First-principles data

- orthorhombic SnCdMgO4 (Imma, orthorhombic): DFT-r2SCAN formation energy -2.04 eV per atom
- monoclinic Pr2CeK3Se6 (C2/m, monoclinic): r2SCAN+rVV10 formation energy -2.03 eV per atom
- monoclinic ScAgI4 (P2/m, monoclinic): r2SCAN+rVV10 formation energy -1.02 eV per atom
- tetragonal CuPt4Co3 (P4/mmm, tetragonal): DFT-r2SCAN formation energy -0.15 eV per atom
- cubic NbInSr2O6 (Fm-3m, cubic): DFT-r2SCAN formation energy -2.86 eV per atom
- hexagonal Ni2Si (P-62m, hexagonal): DFT-r2SCAN formation energy -0.53 eV per atom; vs observed: Ni2Si (Pnma): formation enthalpy = -141 kJ/mol (thermochemical value of Oelsen and Samson-Himmelstjerna)
- CoRu3 (P63/mmc): DFT-r2SCAN formation energy 0.13 eV per atom
- monoclinic InCu2Se2S (Cc, monoclinic): DFT-r2SCAN formation energy -0.48 eV per atom
- Sr2MnPd3Sn4 (P-4m2): DFT-r2SCAN formation energy -0.65 eV per atom
- trigonal NbNaCsF6 (P-31c, trigonal): DFT-r2SCAN formation energy -3.22 eV per atom
- hexagonal Re3YbO12 (P6_3/m, hexagonal): DFT-r2SCAN formation energy -2.06 eV per atom
- rhombohedral PuLi2NaCl6 (R3, rhombohedral): r2SCAN+U formation energy -2.20 eV per atom
- triclinic C16H8F4I2N2O2 (P-1, triclinic): r2SCAN+rVV10 formation energy -0.19 eV per atom
- orthorhombic Ga2Zn2Hf (Cmcm, orthorhombic): DFT-r2SCAN formation energy -0.30 eV per atom
- YFe2In (Pmma): DFT-r2SCAN formation energy -0.23 eV per atom
- orthorhombic Al3Ti2Zr (Cmmm, orthorhombic): DFT-r2SCAN formation energy -0.46 eV per atom